DFT results

Experimentally, Cu2NiSn (Fm-3m) has a = 5.966 Å. When Heusler Cu2NiSn is calculated with DFT (PBEsol), the unit cell dimension a is 5.977 Å.